Benchmark for Eu3Ag2 (P4/mbm)

Volume
- calculated, DFT (r2SCAN): 30.72 Å³/atom
- measured: 32.32 Å³/atom (diffraction)